Q: What does revPBE give for indium gallium oxide (InGaO<sub>3</sub>) [#161] ((0001) plane strained biaxially by +1.6%) (remark: without LO-TO splitting)?
A: The ω<sub>max</sub>(Γ) is 568 cm-1.

Task: estimate the DFT-PBE result for ZB GaAs (+1.5% biaxial (001) strain at constant perpendicular cell length).
Answer: energy relative to the unstrained structure 4.320 meV per atom and half-trace of the in-plane stress tensor (compression negative) 1.896 GPa

Q: What does GLLB-SC give for lithium carbide (LiC) [#71] ((100) plane strained biaxially by -1.5%)?
A: The average electron effective mass is 0.74 m_0.

Q: What does DFT-PBE give for hafnium zirconium niobium silicide (HfZrNb<sub>2</sub>Si<sub>4</sub>) [#47]?
A: The DOS near E<sub>F</sub> (about ±0.2 eV) is 0.498 states/eV per atom.

Task: estimate the rSCAN result for zirconium arsenide (ZrAs<sub>2</sub>) [#62] (shear strain of +2.25% between the [100] and [010] directions).
Answer: calculated bandgap energy 0.00 eV

Task: estimate the PBE+U result for lithium nickel rhodium oxide (LiNiRhO<sub>4</sub>) [#74].
Answer: lattice parameter along the a axis 5.867 Å, lattice parameter b 6.047 Å and cell parameter along the c axis 8.517 Å

Task: estimate the rigid-ion Morse (force field) result for BaSrTi2O6 [Amm2] (at 8 GPa).
Answer: atomic volume 11.9 Å³/atom

Q: What does PBE+rVV10L give for 2H-WTe<sub>2</sub>?
A: The atomic volume is 25.5 Å³/atom.

Task: estimate the DFT (LDA) result for Pt<sub>2</sub>GeSi [#11] ((001) plane strained biaxially by +1%).
Answer: DOS near E<sub>F</sub> (about ±0.2 eV) 0.252 states/eV per atom

Q: What does DFT (LDA) give for a two-dimensional (2D) nanosheet of In<sub>2</sub>TeSe?
A: The orientationally averaged effective hole mass (harmonic average) is 0.218 m_0.

Q: What does PET-OMat-S (machine-learned potential) give for SnSiO4 [Cmmm] (on the lattice of SnGeO4)?
A: The lowest zone-center optical phonon frequency (negative if imaginary) is 156.9 cm-1.

Q: What does DFT-PBEsol give for delta-CsPbI<sub>3</sub> [#62] (shear strain of +3.6% between the [001] and [010] directions)?
A: The energy relative to the unstrained structure is 1.241 meV per atom and the shearing stress is 0.251 GPa.

Q: What does DFT-HSE06 give for BVO4 [I-4]?
A: The calculated bandgap energy is 4.40 eV.

Q: What does HSE06@PBE give for a two-dimensional (2D) nanosheet of tungsten molybdenum selenide (WMoSe<sub>4</sub>) (in-plane strain: +2%, biaxial)?
A: The valence band maximum below the vacuum level is 5.44 eV.

Task: estimate the DFT (LDA) result for CsICl<sub>2</sub> [#166].
Answer: E<sub>f</sub> -1.44 eV per atom
As measured, it has a formation enthalpy of -511 kJ/mol, or -1.324 eV/atom (powder, reaction calorimetry with aqueous silver nitrate).

Q: What does PBE+rVV10L give for the W-Ag compound W<sub>3</sub>Ag [#65] (under 4.5 GPa)?
A: The DOS near E<sub>F</sub> (about ±0.2 eV) is 0.612 states/eV per atom and the average Fermi velocity is 5.355 10⁵ m/s.

Task: estimate the SCAN result for rock-salt NiO (remark: doubtful).
Answer: DOS near E<sub>F</sub> (about ±0.2 eV) 0.875 states/eV per atom and average Fermi velocity 4.267 10⁵ m/s

Task: estimate the DFT-r2SCAN result for tungsten tantalum nitride (WTa<sub>5</sub>N<sub>6</sub>) [#12] (fixed WMo<sub>5</sub>N<sub>6</sub> cell).
Answer: DOS near E<sub>F</sub> (about ±0.4 eV) 0.277 states/eV per atom

Q: What does DFT-PBE give for the Lu-Au-Sn compound LuAuSn [#216] (under 1 GPa)?
A: The lowest zone-center optical phonon frequency (negative if imaginary) is 127.2 cm-1.

Q: What does DFT-PBEsol give for WSO<sub>6</sub> [#123]?
A: The atomic volume is 11.2 Å³/atom.

Task: estimate the GFN1-xTB (tight binding) result for Ti<sub>4</sub>CN<sub>3</sub> [#12].
Answer: atomic volume 9.4 Å³/atom

Q: What does PET-OMat-S (machine-learned potential) give for lithium platinum fluoride (LiPtF<sub>6</sub>) [#148] ((0001) plane strained biaxially by -0.75%)?
A: The atomic volume is 13.2 Å³/atom.

Q: What does SevenNet-0+D3(BJ) (machine-learned potential) give for magnesium cadmium gallium oxide (MgCdGa<sub>4</sub>O<sub>8</sub>) [#216]?
A: The atomic volume is 11.2 Å³/atom.

Q: What does PET-OMAD-S (machine-learned potential) give for Pt3Bi2 [P-3m1]?
A: The elastic modulus C<sub>11</sub> is 147.2 GPa, the elastic modulus C<sub>12</sub> is 128.0 GPa, the elastic modulus C<sub>13</sub> is 69.77 GPa, the elastic modulus C<sub>33</sub> is 89.63 GPa and the elastic modulus C<sub>44</sub> is 26.74 GPa.